DFT results

* CoCuTiW (space group Pmmm): optB88-vdW lowest zone-center optical phonon frequency (negative if imaginary) 123.6 1/cm
* Mo2Ti (space group Cmmm), same cell size and shape as TiNb2: HSE06 lowest zone-center optical phonon frequency (negative if imaginary) 103.3 1/cm
* Ca4N4Ti (space group P-1): PBEsol lowest zone-center optical phonon frequency (negative if imaginary) 89.97 1/cm
* CdPRb (space group P-6m2): PET-OMAD-S (machine-learned potential) lowest zone-center optical phonon frequency (negative if imaginary) 68.89 1/cm
* BaO3Pb2 (space group Immm): r2SCAN lowest zone-center optical phonon frequency (negative if imaginary) -237.5 1/cm
* ordered ZnSn0.5Si0.5N2 (space group I-4): PET-MAD-S 1.6 (machine-learned potential) lowest zone-center optical phonon frequency (negative if imaginary) 166.5 1/cm, mean κ_lat (T = 300 K) 40.02 W/m-K, phonon thermal conductivity κph in the plane normal to c at 300 K 40.54 W/m-K, κL,c(300 K) 38.97 W/m-K, direction-averaged lattice contribution to the thermal conductivity at 300 K with every element isotopically pure 43.77 W/m-K
* Ag3NbS4 (space group P-43m): PET-OMat-S+D3(BJ) (machine-learned potential) lowest zone-center optical phonon frequency (negative if imaginary) 45.36 1/cm, mean κ_lat (T = 300 K) 1.697 W/m-K, direction-averaged lattice contribution to the thermal conductivity at 300 K with every element isotopically pure 1.701 W/m-K
* MgNa2Se4Si (space group I-42m): PBEsol+D4 lowest zone-center optical phonon frequency (negative if imaginary) 84.30 1/cm, average high-frequency dielectric constant 5.961, orientationally averaged refractive index in the long-wavelength limit 2.442, birefringence (ne − no) 0.154
* alpha-TeO2 (space group P41212), +1.2% uniaxial strain along [100]: r2SCAN lowest zone-center optical phonon frequency (negative if imaginary) 57.68 1/cm, average high-frequency dielectric constant 5.005, orientationally averaged refractive index in the long-wavelength limit 2.237 [measured: unstrained TeO2 (P41212): refractive index 2.26 (at 633 nm); unstrained TeO2 (alpha, tetragonal paratellurite, P41212): electronic permittivity 5.38 (single crystal, along c, 300 K, FT-IR reflectance)]
* CaH2Pd (space group R-3m): PBEsol lowest zone-center optical phonon frequency (negative if imaginary) 126.7 1/cm
* SiSn (space group Cm), at 3 GPa: PET-OMat-S (machine-learned potential) lowest zone-center optical phonon frequency (negative if imaginary) 48.37 1/cm
* rhombohedral BiFeO3, (0001) biaxial strain, ε∥ = -3%, ε⊥ = 0: PBEsol lowest zone-center optical phonon frequency (negative if imaginary) 104.4 1/cm
* AgLiRh4 (space group Pmmm): r2SCAN lowest zone-center optical phonon frequency (negative if imaginary) 73.66 1/cm
* MgLa2Hg3 (space group P4/mmm): HSE06 (remark: doubtful: it relaxed to a cell whose proportions differ from the given one's by over 8%) lowest zone-center optical phonon frequency (negative if imaginary) 38.42 1/cm
* CuAgCoBr4 (space group I-4), -1.5% uniaxial strain along [110]: HSE06 lowest zone-center optical phonon frequency (negative if imaginary) 36.28 1/cm
* AgAl6CuTi4 (space group C2/m): EAM (force field) (remark: doubtful: it relaxed to a cell whose proportions differ from the given one's by over 8%) lowest zone-center optical phonon frequency (negative if imaginary) 61.92 1/cm
* Rh6SbSn (space group Fm-3m): PET-OMat-S (machine-learned potential) lowest zone-center optical phonon frequency (negative if imaginary) 57.36 1/cm
* Sr2CoZnO2Se2 (space group P3m1): HSE06 (remark: not the ground state) lowest zone-center optical phonon frequency (negative if imaginary) 53.80 1/cm
* GeIrSi3V3 (space group R3): HSE06 lowest zone-center optical phonon frequency (negative if imaginary) 134.7 1/cm
* In2N4ScY (space group C2/m), (001) biaxial strain, ε = +2.4%: r2SCAN lowest zone-center optical phonon frequency (negative if imaginary) 97.33 1/cm, average high-frequency dielectric constant 8.215, orientationally averaged refractive index in the long-wavelength limit 2.866
* CuN2P (space group I-42d), (110) biaxial strain, ε = -0.8%: PBEsol lowest zone-center optical phonon frequency (negative if imaginary) 116.3 1/cm, average high-frequency dielectric constant 6.857, orientationally averaged refractive index in the long-wavelength limit 2.619
* CaMg2S3 (space group P-3m1): MACE-MPA-0+D3(BJ) (machine-learned potential) lowest zone-center optical phonon frequency (negative if imaginary) 129.8 1/cm
* AlN2Nb4Zn (space group P-6m2): PBEsol lowest zone-center optical phonon frequency (negative if imaginary) 75.96 1/cm, phonon-limited basal-plane resistivity at 300 K 32.98 uOhm cm, c-axis electron-phonon resistivity at 300 K 70.26 uOhm cm, electron-phonon coupling constant λ 0.565, electron mean free path λ (300 K) 3.731 nm
* AsBrCl2 (space group P1), under 4 GPa: PET-OMat-S+D3(BJ) (machine-learned potential) lowest zone-center optical phonon frequency (negative if imaginary) 77.70 1/cm